Crystal, Space group, System, expt., Functional, Mean atomic volume [A^3/atom]
ordered Pd₂Ge₀.₅Sn₀.₅, "P-6m2, #187", external pressure of 7.5 GPa, -, LAK, 16.1
InSc₂N₃, "I4/mmm, #139", -1% equibiaxial strain in (001), -, PET-MAD-S 1.6 (machine-learned potential), 11.6
cubic TiSrO₃, "Pm-3m, #221", +1.6% strain applied along the [111] axis, unstrained TiSrO3 (Pm-3m): volume = 11.91 Å³/atom (diffraction), PET-OMAD-S (machine-learned potential), 11.9
CuSrOF, "P4/nmm, #129", -, -, DFT-PBE, 14.0
AlV₄C₃ MAX phase, "P6₃/mmc, #194", +1.5% equibiaxial strain in (0001), -, CHGNet 0.3.0 (machine-learned potential), 10.7
21R-SiC, -, +0.8% equibiaxial strain in (0001), unstrained SiC (P3m1): volume = 10.34 Å³/atom (diffraction), PET-MAD-S 1.6 (machine-learned potential), 10.5
ordered K₀.₅Li₀.₅NbO₃, "R3m, #160", +1.6% equibiaxial strain in (0001), -, PET-OMat-S (machine-learned potential), 17.8
cubic BaSnO3, Pm-3m, -, volume = 13.87 Å³/atom (diffraction), DFT-PBE, 14.7